LDA predicts that a sheet of W2S3Te (space group C2/m) (1 layer) has a computed minimum vertical band gap of 1.610 eV.
HISS predicts that the Rb₂PdSSe (100) surface (space group Cmc2₁, no. 36) (7.4 Å slab) has a computed minimum vertical band gap of 1.577 eV.
PBEsol gives the BaCaO₂ (010) surface (space group Pnma, no. 62) (5.5 Å slab) a computed minimum vertical band gap of 1.523 eV.
PBEsol predicts that Ga₆P₅Sb (space group Cm, no. 8) has a computed minimum vertical band gap of 0.748 eV.
HSE06 predicts that the (0001) surface of Bi2Se3 (space group R-3c) (6.5 Å film) has a computed minimum vertical band gap of 1.493 eV. Measurements on bulk Bi2Se3 (rhombohedral alpha, R-3m) find a band gap of 0.35 eV.
r2SCAN predicts that the BiSb₃Se₆ (010) surface (space group P2₁/m, no. 11) (8.0 Å slab) has a computed minimum vertical band gap of 1.313 eV.
PBEsol gives the SrAu₂SiSe₄ (100) surface (space group I222, no. 23) (16.4 Å slab) a computed minimum vertical band gap of 0.942 eV.
HISS gives NbRhCuIn (space group F-43m, no. 216) a computed minimum vertical band gap of 1.234 eV.
HISS predicts that a thin (100)-oriented layer of BaAl₂S₄ (thickness: approx. 8 Å, indexing: ordered cell, substitution: Se for outermost S) has a computed minimum vertical band gap of 4.603 eV.
PBEsol predicts that the (100) surface of SnSe (space group I4/m) (11.4 Å film) has a computed minimum vertical band gap of 1.201 eV. Experiment gives bulk SnSe (orthorhombic layered Pmcn, Pnma) a smallest direct gap of 1.05 eV (300 K, polarised white-light reflection/transmission).
HSE06 predicts that the SrHOI (010) surface (space group Pnma, no. 62) (10.5 Å slab) has a computed minimum vertical band gap of 4.346 eV.
HSE06 predicts that the KAuTe₂ (100) surface (space group P4/mbm, no. 127) (16.1 Å slab) has a computed minimum vertical band gap of 1.630 eV.
r2SCAN+D3(BJ) predicts that the RbLiWO₄ (100) surface (space group I-4, no. 82) (11.5 Å slab) has a computed minimum vertical band gap of 5.244 eV.
HSE06 predicts that the (100) surface of MgBeZn2O4 (space group I-42m) (8.8 Å film) has a computed minimum vertical band gap of 2.061 eV.
r2SCAN gives the In₄GaAs₃Sb₂ (010) surface (space group Cm, no. 8) (4.4 Å slab) a computed minimum vertical band gap of 1.814 eV.
HSE12s predicts that the Cs₂PdS₂ (010) surface (space group Immm, no. 71) (14.7 Å slab) has a computed minimum vertical band gap of 2.045 eV.